GaInN2 in P63mc, external pressure of 2 GPa by vdW-DF2 => theoretical VBM–CBM gap 0.36 eV; vs experiment: In0.5Ga0.5N (alloy, wurtzite, P63mc): band gap 1.75 eV (film, 295 K, optical absorption)
Mo5W3N8 in P-3m1, external pressure of 6 GPa by r2SCAN => theoretical VBM–CBM gap 0.00 eV
Pb2RbCsI6 in P4/mmm by HSE06 => theoretical VBM–CBM gap 1.87 eV
Al3In2P5 in Imm2, (100) plane strained biaxially by +1% by HSE06@PBE => theoretical VBM–CBM gap 1.90 eV
Pb3Y5 in P63/mcm, (10-10) plane strained biaxially by +2% by LDA => theoretical VBM–CBM gap 0.00 eV
Ge3Si5 in Cmm2, uniaxially strained by -0.8% along [010] by GW (G0W0 from PBEsol) => theoretical VBM–CBM gap 0.70 eV
GaCsO2 in P4/mmm, in the unit cell of TlGaO2 by rev-vdW-DF2 => theoretical VBM–CBM gap 0.00 eV
trigonal Te in P3121 by PBEsol (remark: doubtful: the gap is so narrow that the bands may be crossed or inverted) => theoretical VBM–CBM gap 0.14 eV; vs experiment: band gap 0.33 eV (298 K)